At the SG4 level, Pt₂SeS [Fmmm] shows a highest zone-centre vibration of the computed cell of 401.9 cm⁻¹ and an energy of mixing from PtS and PtSe in the P42/mmc structure of 24.22 meV/atom.

When unstrained GaN (P63mc) is measured, the volume is 11.52 Å³/atom (diffraction). At the GFN1-xTB (tight binding) level, zinc blende gallium(III) nitride [F4̄3m] (+1% biaxial strain in the (110) plane) shows a volume of 13.1 Å³ per atom.

At the LDA level, KAlSeTe [I2₁2₁2₁] shows a calculated band gap of 2.38 eV.

According to MACE-MPA-0 (machine-learned potential), Bi3SbS4O4 [Amm2] has an elastic Debye temperature of 240.5 K.

At the MN15 level, Sc₂InAlN₄ [Pm] (+0.5% biaxial strain in the (010) plane) shows a calculated band gap of 4.46 eV.

At the r2SCAN+rVV10 level, Mg₆CuAg [I4/mmm] shows a density of states within about 0.2 eV of the Fermi level of 0.301 states/eV per atom.

At the SevenNet-l3i5+D3(BJ) (machine-learned potential) level, Be4ZnS5 [R3m] shows a lowest optical phonon at the zone centre (negative if imaginary) of 68.23 cm⁻¹.

According to r2SCAN+SOC, HfZr₃W₄N₄ [I4mm] has a volume of 13.5 Å³ per atom.

At the optB86b-vdW level, Lu₃O₄Br [P4/mmm] shows a volume of 16.2 Å³ per atom.

At the r²SCAN level, LiAg2BiCl6 [R3] shows a volume of 24.5 Å³ per atom.

According to r²SCAN, GaAl4As5 [I-4m2] (remark: without LO-TO splitting) has a top optical phonon of 396 cm⁻¹.

At the rSCAN level, InBiTe2 [R3m] shows a hole mass (harmonic mean over directions) of 0.298 m_e.

According to GGA-PBEsol, SrAg₅Zn [I4̄m2] has a calculated band gap of 0.00 eV.

According to HSE06+BSE, NaYSeTe [R3m] has a binding energy of the lowest direct exciton of 0.465 eV and an energy of the lowest bright exciton of 2.571 eV.

At the PET-OMAD-S (machine-learned potential) level, La2Tl2SSe3 [P3m1] shows a bulk modulus of 38 GPa.

At the LDA+U level, MnZnS2 [P-4m2] (on the lattice of MnZnSe2) shows a net moment of 0.00 μB per atom.

According to HISS, zinc (Zn) [R3̄m] has a density of states within about 0.2 eV of the Fermi level of 0.224 states/eV per atom and a mean Fermi velocity of 14.51 10⁵ m/s.

At the LDA level, HfTiRu₂ [Fm3̄m] (+2.4% biaxial strain in the (001) plane, other dimensions held) (remark: doubtful) shows a mean Fermi velocity of 4.149 10⁵ m/s.

According to GGA-PBEsol, Sc3Zr2TiCo6 [Cmmm] (+2.4% biaxial strain in the (001) plane) has a volume of 15.1 Å³ per atom.

At the PET-MAD-S 1.6 (machine-learned potential) level, Mg₂RhAlIn₂ [C2/m] shows an elastic Debye temperature of 329.8 K.

According to WC, TiTaHfAl₅ [P4/mmm] has a density of states within about 0.2 eV of the Fermi level of 0.404 states/eV per atom.

At the OFR2 level, Ti₂Rh₄SiGe [Cmmm] (-0.75% biaxial strain in the (001) plane) shows a density of states within about 0.2 eV of the Fermi level of 0.404 states/eV per atom, an energy relative to the unstrained cell of 2.417 meV/atom and a mean in-plane stress, positive in tension of -3.775 GPa.

At the r2SCAN+SOC level, cubic perovskite BaCrO₃ [Pm3̄m] (remark: not the ground state) shows a net moment of 0.40 μB per atom.

In the lab, Bi2O2Se (I4/mmm) shows a volume of 18.49 Å³/atom (diffraction). According to r²SCAN, bismuth oxyselenide (Bi₂O₂Se) [I4/mmm] has a volume of 18.6 Å³ per atom.

According to r2SCAN+D4, Mg2AgInSe4 [I-42m] (at 4 GPa) has a mean electronic relative permittivity of 5.619 and a long-wavelength refractive index (mean over directions) of 2.370.

According to HSE06, Li2PdAl [F-43m] has a calculated band gap of 0.00 eV.

According to PET-OMat-S (machine-learned potential), CrSnO₂ [P6₃/mmc] (-0.75% biaxial strain in the (11-20) plane) (remark: without LO-TO splitting) has a top optical phonon of 590 cm⁻¹.

At the HISS level, ZrTiN₂ [Pmma] shows a calculated band gap of 0.00 eV.

At the SevenNet-0 (machine-learned potential) level, MgSnP₂O₈ [C2/m] shows a volume of 11.9 Å³ per atom.

According to GGA-PBEsol, La3AlO [Pm-3m] has a density of states within about 0.4 eV of the Fermi level of 0.683 states/eV per atom, a shear modulus (Hill average) of 40.56 GPa, a Young's modulus (Hill average) of 102.8 GPa, an elastic constant C11 of 138.9 GPa, an elastic constant C12 of 41.27 GPa and an elastic constant C44 of 35.84 GPa.

According to MS-PBEl, TaNiAs [P6₃/mmc] has a volume of 14.3 Å³ per atom.

At the HSE06 level, Cd2Mg3ZnSe6 [P1] shows a lowest optical phonon at the zone centre (negative if imaginary) of 45.37 cm⁻¹.